compound & space group & case & method & remark & result & experiment \\
\hline
β-Si3N4 & - & uniaxially strained by +1% along [0001] & GFN1-xTB (tight binding) & - & energy difference ΔE with respect to the unstrained lattice 1.128 meV per atom; axial stress under uniaxial loading (tensile positive) 3.182 GPa & - \\
In8P3As5 & Amm2 & Amm2 configuration, 54% heteroatomic pairs & GGA-PBEsol & - & formation energy from the elements -0.2 eV per atom & - \\
Al3Ag & C2/m & initial structure: C2/m & MACE-MPA-0 (machine-learned potential) & - & formation energy from the elements 0.0 eV per atom & - \\
Ba2Ag2PAs & P-6m2 & - & PBE+D3 & without LO-TO splitting & highest Γ-point phonon frequency 196 cm⁻¹ & - \\
antiperovskite La3InO & Pm-3m & - & r²SCAN+rVV10 & - & N(E) within ~0.2 eV of E_F 0.574 states/eV per atom; arithmetic mean of the Voigt and Reuss shear moduli 41.68 GPa; VRH Young's modulus 104.9 GPa; single-crystal elastic constant C11 133.1 GPa; single-crystal elastic constant C12 42.30 GPa; single-crystal elastic constant C44 39.36 GPa & - \\
LaLuO3 & P3m1 & - & r²SCAN & - & CBM effective mass 1.13 m0 & - \\
Cu2La & P6/mmm & - & MACE-MPA-0 (machine-learned potential) & - & average volume per atom 21 Å3/atom & volume 20.81 Å³/atom (diffraction) \\
HfCaO2F2 & R3m & uniaxially strained by -2.4% along [11-20] & GGA-PBE & doubtful: the cell may not be fully relaxed & average volume per atom 12 Å3/atom & - \\
NbSiC2 & P3m1 & - & PW91 & - & N(E) within ~0.4 eV of E_F 0.358 states/eV per atom & - \\
HfSn2SiO8 & Cmmm & -1.5% biaxial strain in the (001) plane & HSE06@PBE & - & calculated minimum direct band gap 4.272 eV & - \\
PdAu6BiIn2 & P3m1 & - & GGA-PBE & - & N(E) within ~0.2 eV of E_F 0.383 states/eV per atom & - \\
Ta2SnMnO8 & C2/m & AFM, alternating (010) planes & vdW-DF-cx & - & average volume per atom 14 Å3/atom & - \\